Calculated properties

| crystal | symmetry | system | measured | method | remark | result |
|---|---|---|---|---|---|---|
| PdAg₂O₂ | Immm | under 2 GPa | - | WC | - | lowest ω_opt(Γ) (< 0 if imaginary) 32.76 cm^-1 |
| RbLaAu4O8 | I-4 | -1.2% biaxial strain in the (001) plane | - | MACE-MPA-0 (machine-learned potential) | - | total energy per atom referenced to zero strain 1.821 meV atom⁻¹; mean in-plane stress σ_∥ (positive = tensile) -1.637 GPa |
| InScSi₂O₇ | C2 | +2% (010) biaxial strain, out-of-plane dimension fixed | - | r²SCAN+rVV10 | - | electron band mass 0.51 m_e |
| ordered Ga₀.₇₅Al₀.₂₅N | P3m1 | - | Ga0.75Al0.25N (alloy, P63mc): band gap = 3.95 eV (film, 106 nm, 300 K, spectroscopic ellipsometry) | HSE06@PBE | - | calculated band gap 3.65 eV |
| HfSSe | P3m1 | - | - | PBE+D3(BJ) | - | volumetric mass density 7.013 g/cm³; average distance from each atom to its closest neighbor 2.579 Å; unit cell dimension a 3.655 Å; lattice parameter c 5.926 Å; average Hf-site bond length (6 nearest neighbors) 2.601 Å |
| CrCoTl₂F₇ | Imma | - | - | PBE+U | - | formation energy -2.50 eV per atom |
| Ga₂B₂N₃P | Pmm2 | - | - | LDA | - | formation energy -0.21 eV per atom |
| K2PdF6 | Fm-3m | - | - | PBEsol | - | average high-frequency dielectric constant 2.377; n_∞ (orientational average) 1.542; optical birefringence (extraordinary minus ordinary) 0.000; lowest ω_opt(Γ) (< 0 if imaginary) 69.03 cm^-1 |
| NiCoMnSi | F4̄3m | - | - | r2SCAN | doubtful: it includes the strain energy of another functional's geometry | formation energy -0.48 eV per atom |
| Si₃GeN₄SeO | P1 | ε_biax = +1.5% in the (100) plane | - | PBE | doubtful | direction-averaged hole mass m_h (harmonic mean) 3.411 m_e |
| Sn₆C₅Ge | Pmm2 | - | - | r2SCAN | - | average DOS within approximately ±0.4 eV of the Fermi level 0.056 states/eV per atom |
| Zn₂HgSeTe₂ | P3m1 | under 4 GPa | - | CHGNet 0.3.0 (machine-learned potential) | doubtful: it relaxed to a cell whose proportions differ from the given one's by over 8% | atomic volume 26.9 Å³ per atom |
| ordered Ge₀.₇₅Si₀.₂₅O₂ | C2 | +3% [100] uniaxial strain | - | PBE | - | atomic volume 15.8 Å³ per atom |
| ordered Hf₀.₅Ti₀.₅N | P3m1 | +1% [11̄00] uniaxial strain | - | MACE-MPA-0 (machine-learned potential) | - | total energy per atom referenced to zero strain 1.141 meV atom⁻¹; uniaxial stress σ (positive in tension) 3.426 GPa |
| ordered ScIn₀.₅Ga₀.₅O₃ | R3 | - | - | PBEsol | - | atomic volume 11.4 Å³ per atom |
| NbTaO₅ | Pmn2₁ | -1% [010] uniaxial strain | - | LDA | - | unit cell dimension a 3.816 Å; unit cell dimension b 3.829 Å; lattice parameter c 12.93 Å; volumetric mass density 6.219 g/cm³; average distance from each atom to its closest neighbor 1.896 Å; d_min(Nb–first shell) 1.833 Å |